Simulation summary

When Ca6As2I3Br3 in P-4m2 is calculated with SevenNet-l3i5 (machine-learned potential), the energy of formation is -1.66 eV per atom.
We ran DFT-PBE on M'-YTaO₄ in #13 and found that its energy of formation is -3.26 eV per atom. Experimentally, it has a formation enthalpy of -2067 kJ/mol, or -3.571 eV/atom (M' monoclinic, powder, 298 K, oxide melt solution calorimetry with literature oxide enthalpies).
When HfCoB in #189 is calculated with SevenNet-0 (machine-learned potential), the energy of formation is -0.70 eV per atom.
We ran DFT-PBE on MgZn₃Te₄ in #186 and found that its energy of formation is -0.55 eV per atom.